First-principles data

compound, space group, system, lab value, theory, remark, result
rhombohedral Nb2W5, R-3m, -, -, OFR2, -, N(E) within ~0.2 eV of E_F 0.393 states/eV per atom
trigonal PtS8SnTi2, P3m1, -, -, r2SCAN+rVV10, -, electron effective mass 0.93 m0
rhombohedral BiO6SbSr2, R-3, -, -, LDA, doubtful: it includes the strain energy of another functional's geometry, mixing enthalpy with respect to R-3 SrBiO3 and R-3 SrSbO3 -126.2 meV/atom
Rh2O3(II)-type gallium oxide, -, -0.5% equibiaxial strain in (010), -, PBEsol, -, lowest zone-center optical phonon frequency (negative if imaginary) 135.2 cm-1
orthorhombic dicalcium cuprate, Immm, uniaxially strained by -3% along [100], -, r²SCAN, -, N(E) within ~0.2 eV of E_F 0.115 states/eV per atom; strain energy per atom 6.620 meV/atom; longitudinal stress in uniaxial tension (+) or compression (−) -5.833 GPa
monoclinic AsBBaS4, C2/m, -, -, PBEsol, -, E_form -0.9 eV/atom
body-centered cubic gold, -, -, Au (Fm-3m): volume = 16.96 Å³/atom (diffraction), PET-OMAD-S (machine-learned potential), -, V/N 17 Å3/atom
orthorhombic tellurium trioxide, Pnma, -, TeO3 (R-3c): volume = 11.35 Å³/atom (diffraction), MACE-MPA-0 (machine-learned potential), -, V/N 12 Å3/atom